First-principles data

We ran PBE+D3(BJ) on InAlP2 (P-4m2) (+2.4% biaxial strain in the (100) plane) and found that its mean atomic volume is 24 Å3/atom.

When TaSi<sub>3</sub>C<sub>4</sub> (P3m1) is calculated with GFN1-xTB (tight binding), the mean atomic volume is 12 Å3/atom.

We ran PET-OMAD-S (machine-learned potential) on the calcium magnesium germanide CaMg<sub>7</sub>Ge<sub>4</sub> (P-43m) and found that its mean atomic volume is 22 Å3/atom.

We ran optB88-vdW on AlBN<sub>2</sub> (P-4m2) (ε<sub>biax</sub> = -1% in the (110) plane) and found that its mean atomic volume is 8 Å3/atom.

When c-boron nitride (ε_[110] = -1.2%, uniaxial) is calculated with TPSS, the mean atomic volume is 6 Å3/atom. Experiment gives unstrained BN (F-43m) a volume of 5.91 Å³/atom (diffraction).

We ran rev-vdW-DF2 on ZrSiC<sub>2</sub> (R3m) and found that its mean atomic volume is 13 Å3/atom.

When the titanium nickel silicide TiNiSi (F-43m) (ε_[001] = -1.2%, uniaxial) is calculated with LDA, the mean atomic volume is 14 Å3/atom. Measurements on unstrained TiNiSi (Pnma) find a volume of 13.19 Å³/atom (diffraction).

We ran PBE on the lanthanum copper silicide LaCuSi (P6<sub>3</sub>/mmc) and found that its mean atomic volume is 22 Å3/atom. Experimentally, it has a volume of 21.41 Å³/atom (diffraction).

We ran LDA on rutile tin dioxide and found that its mean atomic volume is 12 Å3/atom. Experimentally, it has a volume of 11.91 Å³/atom (diffraction).

When CdPb<sub>2</sub>S<sub>2</sub>Se (I4/mmm) is calculated with PET-OMAD-S (machine-learned potential), the mean atomic volume is 25 Å3/atom.

We ran PET-OMAD-S (machine-learned potential) on LiBO2 (I-42d) (+0.75% biaxial strain in the (001) plane) and found that its mean atomic volume is 7 Å3/atom. When unstrained LiBO2 (P21/c) is measured, the volume is 9.26 Å³/atom (diffraction).

We ran PBEsol on BaMg2Sb2 (P-3m1) (-1.6% biaxial strain in the (0001) plane) and found that its mean atomic volume is 31 Å3/atom. In experiments on unstrained BaMg2Sb2 (P-3m1), the volume is 31.92 Å³/atom (diffraction).